Computed values

Within r²SCAN+rVV10, MnAs2Se4 (C2/m, no. 12) is found to have a volume of 24 Å³ per atom.

Experimentally, Ag6SiO4(SO4) (I41/amd) has a volume of 13.75 Å³/atom (diffraction). Within r²SCAN, Ag6SiO4(SO4) (I41/amd) is found to have a volume of 14 Å³ per atom.

Mn3Pd7 (C2/m, no. 12) was studied in r²SCAN, where its volume equals 15 Å³ per atom.

In experiments on SrBPO5 (P3121), the volume is 11.54 Å³/atom (diffraction). stillwellite-type SrBPO5 was studied in r²SCAN, where its volume equals 12 Å³ per atom.

ordered GeTe0.5S0.5 (P2_1/m, no. 11) was studied in r²SCAN, where its volume equals 25 Å³ per atom.

Cu2GeSeS2 (Imm2) was studied in r²SCAN, where its volume equals 19 Å³ per atom.

Within r²SCAN, HfZr2C2 (C2/c, no. 15) is found to have a volume of 15 Å³ per atom.

Ag6InF12 (R-3, no. 148) was studied in r²SCAN, where its volume equals 15 Å³ per atom.

HfNbSn (Cmce, no. 64) was studied in r²SCAN, where its volume equals 21 Å³ per atom.

K2ZrTe3 (P21/c) was studied in r²SCAN+rVV10, where its volume equals 36 Å³ per atom.

Th3Te4 (Cmmm, no. 65) was studied in r²SCAN, where its volume equals 35 Å³ per atom.

When Co3O2(BO3) (Pbam) is measured, the volume is 9.47 Å³/atom (diffraction). Co3O2(BO3) (Pbam) was studied in r²SCAN+U, where its volume equals 9 Å³ per atom.

TmSc2Bi (Cmcm, no. 63) was studied in r²SCAN, where its volume equals 26 Å³ per atom.

Within r²SCAN, LaRhSbO6 (P312, no. 149) is found to have a volume of 14 Å³ per atom.

CsLiCrO4 (P2_1/c, no. 14) was studied in r²SCAN, where its volume equals 18 Å³ per atom.

Within r²SCAN+rVV10, SmB6O8[B(OH)3](OH)5 (P-1, no. 2) is found to have a volume of 9 Å³ per atom.

When Na2Nb4O11 (C2/c) is measured, the volume is 12.01 Å³/atom (diffraction). Na2Nb4O11 (R-3c, no. 167) was studied in r²SCANh, where its volume equals 12 Å³ per atom.

ZnPt3O6 (Cmmm, no. 65) was studied in HSE, where its volume equals 11 Å³ per atom.

Within r²SCAN, Ir2Au (P-3m1) is found to have a volume of 15 Å³ per atom.

Sb4Te2Se (R-3m, no. 166) was studied in r²SCAN+D4, where its volume equals 31 Å³ per atom.

In the lab, Y6WO12 (R-3) shows a volume of 13.48 Å³/atom (diffraction). Y6WO12 (R-3, no. 148) was studied in r²SCAN+rVV10, where its volume equals 13 Å³ per atom.

Al2Se2S (Imm2, no. 44) was studied in r²SCAN, where its volume equals 24 Å³ per atom.

Within r²SCAN+rVV10, SbTeSe3 (P-1) is found to have a volume of 31 Å³ per atom.

Ti2Ta2In (I4/mmm) was studied in GGA-PBEsol, where its volume equals 18 Å³ per atom.

Within r²SCAN+rVV10, BaAuIn2Sn (I4mm, no. 107) is found to have a volume of 28 Å³ per atom.

Within r²SCANh, Sc6ReO12 (R-3) is found to have a volume of 11 Å³ per atom.

Experimentally, YRh (Pm-3m) has a volume of 19.77 Å³/atom (diffraction). Within r²SCAN+rVV10, YRh (Cmcm, no. 63) is found to have a volume of 21 Å³ per atom.

Within r²SCAN, BaMg2(AsO4)2 (R-3, no. 148) is found to have a volume of 13 Å³ per atom.

Experimentally, Al2GeO4F2 (Pnma) has a volume of 10.11 Å³/atom (302 K, diffraction). topaz-type Al2GeO4F2 was studied in HSE, where its volume equals 10 Å³ per atom.

Within r²SCAN, Y2AuTe (Cmcm, no. 63) is found to have a volume of 27 Å³ per atom.

Gd2W3O12 (Pbcn, no. 60) was studied in r²SCAN+U, where its volume equals 22 Å³ per atom.

CsHg2I5 (P2_1/m, no. 11) was studied in r²SCAN+rVV10, where its volume equals 42 Å³ per atom.